rVV10 gives TiMoS2Te2 in P-6m2 a volume of 22.6 Å³ per atom.

DFT-r2SCAN gives Rh₅Mg in R32 a volume of 14.0 Å³ per atom.

PET-OMat-S (machine-learned potential) gives In3Al2As3Sb2 in R3m a volume of 29.8 Å³ per atom.

optB86b-vdW predicts that Hf2Pb2CGe3 in Pmm2 has a volume of 26.0 Å³ per atom.

DFT-r2SCAN gives LaZnAl in Imma a volume of 21.6 Å³ per atom.

DFT-PBEsol predicts that HgPdTl₂Cl₆ in C2/m has a volume of 27.8 Å³ per atom.

GFN1-xTB (tight binding) gives Al₂Ga₃BAs₆ in P3m1 (-0.8% (0001) biaxial strain) a volume of 21.1 Å³ per atom.

r2SCAN+rVV10 predicts that SrCr2C2 in I4/mmm (-1% biaxial strain in the (001) plane) has a volume of 14.1 Å³ per atom.

In experiments on unstrained CdSe (P63mc), the volume is 28.05 Å³/atom (diffraction). DFT (LDA) gives sphalerite-type CdSe (+3% (111) biaxial strain) a volume of 27.8 Å³ per atom.

DFT-HSE06 gives Zn₅CuPt₂ in I4/mmm a volume of 14.0 Å³ per atom.

As measured, unstrained ZnS (P63mc) has a volume of 19.81 Å³/atom (diffraction). DFT-HSE06 gives ZnS in P3m1 (+1% (10-10) biaxial strain) a volume of 20.2 Å³ per atom.

When unstrained SiS2 (I-42d) is measured, the volume is 21.34 Å³/atom (diffraction). r2SCAN+D3(BJ) gives CdI2-type SiS₂ (-1.5% (0001) biaxial strain) a volume of 17.7 Å³ per atom.